DFT results

Task: estimate the MGGAC result for Ni3CoSe2S2 (Cmm2, #35) (periodic 1/1 multilayer).
Answer: net magnetization 0.16 μ_B/atom

Task: estimate the mBEEF result for epsilon-Fe3N.
Answer: net magnetization 1.71 μ_B/atom
Measurements on it find a net moment of 1.5 μB/atom.

Q: What does HSE12 give for NiCo3 (P4/mmm, #123)?
A: The net magnetization is 1.60 μ_B/atom.

Q: What does MVS give for NdCd (Pm-3m)?
A: The net magnetization is 2.01 μ_B/atom.

Task: estimate the r2SCAN meta-GGA result for CoRuNiAl (P4/mmm) (2 + 2 superlattice).
Answer: net magnetization 0.51 μ_B/atom

Task: estimate the DFT (PBEsol) result for GdCsSeS (P2/m, #10) (periodic 1/1 multilayer).
Answer: net magnetization 1.75 μ_B/atom

Task: estimate the DFT (PBEsol) result for Ga4YNdSb2 (P4/mmm, #123) (periodic 1/1 multilayer).
Answer: net magnetization 0.42 μ_B/atom

Task: estimate the BEEF-vdW result for GaAlZnCoSc4 (R3m, #160) (periodic 1/1 multilayer).
Answer: net magnetization 0.07 μ_B/atom